First-principles data

| compound | space group | case | method | result | lab value |
|---|---|---|---|---|---|
| ZnCdSe2 | P3m1 | - | LDA | electron band mass 0.06 m_e | - |
| ScCoO₃ | P6₃/mmc, No. 194 | pressurized to 3 GPa | PBE | density of states N(E) averaged over approximately EF ± 0.2 eV 0.495 states/eV per atom; spin polarization near the Fermi level -79.90 %; maximum site-projected spin moment 1.343 Bohr magnetons | - |
| PbCaO₂ | Pmma, No. 51 | - | revPBE | compression modulus 68 GPa | - |
| Cs4BiNbCl12 | R-3m | - | PBE | theoretical lowest direct bandgap 0.652 eV | - |
| Ag3CuCo2Sn2 | Amm2 | -1.5% uniaxial strain along [100] | PBEsol | longest center-to-vertex distance in the Co coordination polyhedron 2.865 Å; average Poisson strain 0.482 % | - |
| AgCuCoSn | F4̄3m, No. 216 | keeping the AgCuAuSn lattice | PBEsol | density of states N(E) averaged over approximately EF ± 0.2 eV 0.878 states/eV per atom; average electron speed at the Fermi level 3.392 10⁵ m/s; spin polarization near the Fermi level -55.48 %; maximum site-projected spin moment 1.285 Bohr magnetons | - |
| TiGeSi₄N₈ | I4̄, No. 82 | - | GFN1-xTB (tight binding) | compression modulus 182 GPa | - |
| TaNbN₂ | Cm, No. 8 | (010) plane strained biaxially by -3%, remaining dimensions unchanged | r²SCAN | average nearest-neighbor distance 2.022 Å; minimum distance from Nb to its nearest neighbors 2.005 Å; longest center-to-vertex distance in the Nb coordination polyhedron 2.143 Å | - |
| Ni3In2Sb2 | C2/m | +1.5% shear strain between [100] and [010] | PET-OMAD-S (machine-learned potential) | elastic strain energy 0.428 meV atom⁻¹; τ 0.518 GPa | - |
| Ga₃AlN₄ | Cm, No. 8 | - | PBE0@PBE | theoretical energy band gap 3.95 eV | Ga3AlN4 (alloy, P63mc): band gap = 3.95 eV (film, 106 nm, 300 K, spectroscopic ellipsometry) |
| VW₂MoS₈ | P3m1, No. 156 | pressurized to 1.5 GPa | LDA | net magnetization 0.00 μ_B/atom | - |
| Ni2AsSb | P-6m2 | at 2 GPa | PBE | theoretical energy band gap 0.00 eV | - |